Computed values

DFT-PBEsol predicts that rubidium cobalt trichloride [No. 194] has a cell length a of 6.921 Å and a length of lattice vector c of 5.749 Å. In experiments on it, a = 6.93, c = 5.951 Å (1.5 K, neutron powder diffraction).

DFT (r2SCAN) gives Ti substituting for Sc in Sc2Co3Ga [R-3m] (1 in 8) a density of electronic states g(E) within roughly 0.4 eV on either side of the Fermi level of 1.171 states/eV per atom.

DFT (r2SCAN) gives a silicon-for-germanium substitution in stannite-type Cu₂ZnGeTe₄ (1-in-4 replacement) a cell length a of 6.020 Å, a length of lattice vector c of 11.94 Å, an average distance from the dopant site to its 4 nearest neighbors of 2.568 Å and a per-atom volume change ΔV/V0 of -0.583 %.

DFT (r2SCAN) predicts that the (0 0 1) surface plane of sodium hexafluoroscandate [No. 14] (thickness t = 12.2 Å) has an EA of 0.66 eV.

MEAM (force field) gives the (1 0 0) surface plane of D022 VPd₃ [No. 139] (thickness t = 7.6 Å) (remark: not the ground state) a surface energy σ of 2.18 J m⁻².

DFT-PBEsol predicts that the (1 0 0) surface plane of Rh₄Pt [No. 87] (thickness t = 9.0 Å) has a surface energy σ of 2.81 J m⁻².

DFT (LDA) gives a neutral calcium vacancy defect in Ca₂AgZn₄Ge₃ [No. 115] (pure-element reservoirs, 30-atom supercell) (remark: doubtful: it includes the strain energy of another functional's geometry) a defect formation energy of 3.15 eV.

DSH gives a neutral hydrogen interstitial in aureolin (K₃CoN₆O₁₂) (44 atoms per supercell) (remark: doubtful) a calculated width of the largest electronic gap close to EF of 5.237 eV.

DFT-PBEsol gives the (100) surface of Ba2HfSe4 [I4/mmm] (10.2 Å film) an EA of 3.43 eV.

DFT-PBEsol gives a potassium-for-barium substitution in BaLa₂S₄ [No. 122] (1-in-4 replacement) (remark: doubtful: the moment doesn't fit the electron count, so bands are partly filled on this k-mesh) a net magnetic moment of the simulation cell (spin only) of 0.521 μB and a maximum local spin moment of 0.038 μB.

hybrid DFT (HSE06) gives a neutral sulfur vacancy defect (next to 3 In and 1 Sn) in MnSnIn₄S₈ [No. 160] (pure-element reservoirs, 28-atom supercell) (remark: not the ground state; doubtful: it includes the strain energy of another functional's geometry) a defect formation energy of 1.45 eV.

DFT (r2SCAN) predicts that an aluminum-for-gallium substitution (site 2 of 3) in La₂Zn₃Ga₄Sn [No. 21] (1-in-12 replacement) has a ΔE_sub of 0.18 eV.

hybrid DFT (HSE06) predicts that an arsenic-for-aluminum substitution in Ti₂AlN [No. 194] (1-in-8 replacement) has a ΔE_sub of -0.07 eV.

GAM predicts that a zinc-for-indium substitution in InGa₃N₂Sb₂ [No. 5] (1-in-4 replacement) has a density of electronic states g(E) within roughly 0.4 eV on either side of the Fermi level of 0.194 states/eV per atom.

SOGGA gives a neutral phosphorus vacancy defect in ThP₂S₆ [No. 84] (36 atoms per supercell) a net magnetic moment of the simulation cell (spin only) of 1 μB and a maximum local spin moment of 0.246 μB.

hybrid DFT (HSE06) gives the (101̄1) surface plane of Ag₃Cu₂ [No. 166] (thickness t = 12.0 Å) a calculated energy gap of 0.00 eV.

RS-DDH predicts that CdZn₇SeTe₇ [No. 6] has a calculated width of the largest electronic gap close to EF of 1.660 eV and a calculated gap between the highest occupied and lowest unoccupied levels of 1.660 eV.

DFT-PBEsol predicts that a neutral Mn vacancy (site 1 of 2) in Rb2Mn3S4 [C2/m] (36-atom cell) (remark: not the ground state) has a net magnetic moment of the simulation cell (spin only) of 53 μB and a maximum local spin moment of 4.177 μB.

DFT (r2SCAN) predicts that a sheet of ScBi₂SbSe₆ [No. 8] (1-layer-thick film) has a me* of 0.23 m₀.

DFT (r2SCAN) gives the (0 1 0) surface plane of Mg₃Au₂Zn₄ [No. 12] (thickness t = 6.4 Å) a WF of 4.12 eV.

DFT (r2SCAN) gives LuY₂Fe₆Co₃ [No. 166] an atomic volume of 15.2 Å^3/atom.

hybrid DFT (HSE06) gives Hf₃ZrO [No. 1] a density of electronic states g(E) within roughly 0.4 eV on either side of the Fermi level of 0.420 states/eV per atom.

mBEEF gives a neutral native chlorine interstitial in Na₂ScTlCl₆ [No. 146] (40 atoms per supercell) a net magnetic moment of the simulation cell (spin only) of 1.002 μB and a maximum local spin moment of 0.338 μB.

rVV10 gives the (100) surface of YbGa2Al2 [I4/mmm] (6.2 Å film) (remark: doubtful) a density of electronic states g(E) within roughly 0.2 eV on either side of the Fermi level of 0.525 states/eV per atom.